Calculations on ZrMnNi4Te6 (zirconium manganese nickel telluride) (Pm, no. 6) with rev-vdW-DF2 yield a near-Fermi-level density of states (DOS, window half-width ≈ 0.4 eV) of 0.779 states/eV per atom, an electron spin polarization in an energy window around EF of 16.55 % and a largest atomic spin magnetic moment of 2.870 μB.

With LDA+U, we obtain for MoCuO4-III (remark: not the ground state) a net magnetic moment μ of 0.17 μ_B/atom.

Calculations on the In-Ag-Au-Sn compound In2AgAu3Sn3 (P3m1, no. 156) with PBEsol (remark: doubtful) yield a near-Fermi-level density of states (DOS, window half-width ≈ 0.2 eV) of 0.296 states/eV per atom.

Calculations on Zn2SiO4-V (Imma, no. 74) with r2SCAN yield a volume per atom of 9.9 Å³/atom. In experiments on it, the volume is 9.90 Å³/atom (diffraction).

Calculations on Pt3Se (Cmcm) with PBEsol yield a near-Fermi-level density of states (DOS, window half-width ≈ 0.2 eV) of 0.718 states/eV per atom.

With PET-OMAD-S (machine-learned potential), we obtain for Ti2Nb2CN (P3m1) (remark: without LO-TO splitting) a top zone-centre optical mode of 640 1/cm.

With r2SCAN, we obtain for AlScAg2S2Te2 (C2, no. 5) a volume per atom of 27.0 Å³/atom.

With r2SCAN, we obtain for TiNb2SiC4 (P3m1, no. 156) a near-Fermi-level density of states (DOS, window half-width ≈ 0.2 eV) of 0.453 states/eV per atom, a G_VRH of 60.66 GPa, a Young's modulus E in the Hill approximation of 164.7 GPa, an elastic stiffness coefficient c11 of 297.4 GPa, an elastic stiffness coefficient c12 of 127.0 GPa and an elastic stiffness coefficient c13 of 166.8 GPa.